{"compound": "tetragonal BaCoN", "space_group": "P4/mmm, No. 123", "method": "r²SCAN+rVV10", "maximum local moment m_max [μ_B]": 1.37, "μ_0M_s [T]": 0.00, "energy advantage of parallel spin alignment over the best alternative arrangement [meV per magnetic atom]": -304}
{"compound": "monoclinic Bi2CrCsSb", "space_group": "Pm, No. 6", "method": "r2SCAN meta-GGA", "maximum local moment m_max [μ_B]": 3.21, "μ_0M_s [T]": 0.00, "absolute spin polarisation at the Fermi level [%]": 0.0}
{"compound": "cubic potassium hexaiodorhenate", "space_group": "Fm-3m, No. 225", "method": "r2SCAN meta-GGA", "maximum local moment m_max [μ_B]": 2.13, "μ_0M_s [T]": 0.00, "energy advantage of parallel spin alignment over the best alternative arrangement [meV per magnetic atom]": -19}
{"compound": "hexagonal AsLaLi", "space_group": "P63/mmc, No. 194", "method": "r2SCAN meta-GGA", "maximum local moment m_max [μ_B]": 0.23, "μ_0M_s [T]": 0.12, "absolute spin polarisation at the Fermi level [%]": 11, "energy advantage of parallel spin alignment over the best alternative arrangement [meV per magnetic atom]": 42.3}
{"compound": "antiperovskite Co3FeN", "method": "r2SCAN meta-GGA", "maximum local moment m_max [μ_B]": 3.29, "μ_0M_s [T]": 1.81, "absolute spin polarisation at the Fermi level [%]": 80}
{"compound": "monoclinic Cu2FeNa3O6", "space_group": "C2/m, No. 12", "method": "r²SCAN+U", "maximum local moment m_max [μ_B]": 4.01}
{"compound": "monoclinic AcCa2O6Ru", "space_group": "P21, No. 4", "method": "r2SCAN meta-GGA", "maximum local moment m_max [μ_B]": 1.54, "μ_0M_s [T]": 0.00, "energy advantage of parallel spin alignment over the best alternative arrangement [meV per magnetic atom]": -17}
{"compound": "orthorhombic O7TcV2", "space_group": "Cmmm, No. 65", "method": "r²SCAN+U", "maximum local moment m_max [μ_B]": 0.94, "μ_0M_s [T]": 0.00, "energy advantage of parallel spin alignment over the best alternative arrangement [meV per magnetic atom]": -114}
{"compound": "LiV2O5", "space_group": "C2", "method": "r²SCAN+U", "remark": "the magnetic order is undecided", "maximum local moment m_max [μ_B]": 0.76, "μ_0M_s [T]": 0.12, "energy advantage of parallel spin alignment over the best alternative arrangement [meV per magnetic atom]": 0.0}
{"compound": "hexagonal Gd2NTl", "space_group": "P63/mmc, No. 194", "method": "r2SCAN meta-GGA", "maximum local moment m_max [μ_B]": 7.08, "μ_0M_s [T]": 0.00, "absolute spin polarisation at the Fermi level [%]": 0.0, "energy advantage of parallel spin alignment over the best alternative arrangement [meV per magnetic atom]": -30}
{"compound": "NaFe2Cl7", "space_group": "P21", "method": "DFT (PBE)", "maximum local moment m_max [μ_B]": 3.57, "μ_0M_s [T]": 0.00, "energy advantage of parallel spin alignment over the best alternative arrangement [meV per magnetic atom]": -63}
{"compound": "kalininite (zinc thiochromite)", "method": "DFT (PBE)", "maximum local moment m_max [μ_B]": 2.61, "μ_0M_s [T]": 0.00, "energy advantage of parallel spin alignment over the best alternative arrangement [meV per magnetic atom]": -13, "experiment": "saturation moment per atom = 0.8571 μB (single crystal, in a saturating field, 1.5 K, pulsed-field magnetisation)"}
{"compound": "monoclinic NiTa2Te3", "space_group": "C2/m, No. 12", "method": "r²SCAN+rVV10", "remark": "the magnetic order is undecided", "maximum local moment m_max [μ_B]": 0.20, "μ_0M_s [T]": 0.00, "absolute spin polarisation at the Fermi level [%]": 0.0, "energy advantage of parallel spin alignment over the best alternative arrangement [meV per magnetic atom]": -3}
{"compound": "tetragonal CrF6LiMn", "space_group": "P42nm, No. 102", "method": "r²SCAN+U", "maximum local moment m_max [μ_B]": 4.24, "μ_0M_s [T]": 0.00, "energy advantage of parallel spin alignment over the best alternative arrangement [meV per magnetic atom]": -1, "experiment": "CrF6LiMn (phase not stated): saturation moment per atom = 0.456 μB (4.2 K)"}
{"compound": "monoclinic hexavanadium tridecaoxide", "space_group": "Cm, No. 8", "method": "r2SCAN meta-GGA", "remark": "the magnetic order is undecided", "maximum local moment m_max [μ_B]": 0.92, "μ_0M_s [T]": 0.21, "absolute spin polarisation at the Fermi level [%]": 100, "energy advantage of parallel spin alignment over the best alternative arrangement [meV per magnetic atom]": 0.0}
{"compound": "cubic CsPb", "space_group": "Pm-3m, No. 221", "method": "DFT (PBE)", "maximum local moment m_max [μ_B]": 0.88, "μ_0M_s [T]": 0.00}
{"compound": "Sr3Ti4F18", "space_group": "P-1", "method": "r2SCAN meta-GGA", "remark": "the magnetic order is undecided", "maximum local moment m_max [μ_B]": 0.71, "μ_0M_s [T]": 0.13}
{"compound": "rhombohedral CuMn3O4", "space_group": "R3m, No. 160", "method": "r2SCAN meta-GGA", "maximum local moment m_max [μ_B]": 3.71, "μ_0M_s [T]": 0.00, "absolute spin polarisation at the Fermi level [%]": 0.0, "energy advantage of parallel spin alignment over the best alternative arrangement [meV per magnetic atom]": -101}
{"compound": "U3O8", "space_group": "P-62m", "method": "r2SCAN meta-GGA", "maximum local moment m_max [μ_B]": 0.61, "μ_0M_s [T]": 0.00, "absolute spin polarisation at the Fermi level [%]": 0.0, "energy advantage of parallel spin alignment over the best alternative arrangement [meV per magnetic atom]": -4}
{"compound": "tetragonal AsFeNi", "space_group": "P4/nmm, No. 129", "method": "r2SCAN meta-GGA", "maximum local moment m_max [μ_B]": 2.75, "μ_0M_s [T]": 0.81, "absolute spin polarisation at the Fermi level [%]": 23, "energy advantage of parallel spin alignment over the best alternative arrangement [meV per magnetic atom]": 9}
{"compound": "hexagonal BrCuMn3Te3", "space_group": "P63/mmc, No. 194", "method": "r2SCAN meta-GGA", "maximum local moment m_max [μ_B]": 4.43, "μ_0M_s [T]": 0.00, "energy advantage of parallel spin alignment over the best alternative arrangement [meV per magnetic atom]": -102}
{"compound": "orthorhombic Ga2GdPd", "space_group": "Cmcm, No. 63", "method": "DFT (PBE)", "maximum local moment m_max [μ_B]": 6.98, "μ_0M_s [T]": 1.10, "absolute spin polarisation at the Fermi level [%]": 25, "energy advantage of parallel spin alignment over the best alternative arrangement [meV per magnetic atom]": 3}
{"compound": "monoclinic C2Gd6O5", "space_group": "C2/m, No. 12", "method": "DFT (PBE)", "maximum local moment m_max [μ_B]": 6.84, "μ_0M_s [T]": 0.75, "absolute spin polarisation at the Fermi level [%]": 100, "energy advantage of parallel spin alignment over the best alternative arrangement [meV per magnetic atom]": -4}
{"compound": "orthorhombic MnOs3Ru", "space_group": "Cmcm, No. 63", "method": "r2SCAN meta-GGA", "maximum local moment m_max [μ_B]": 2.89, "μ_0M_s [T]": 0.00, "absolute spin polarisation at the Fermi level [%]": 0.0, "energy advantage of parallel spin alignment over the best alternative arrangement [meV per magnetic atom]": -153}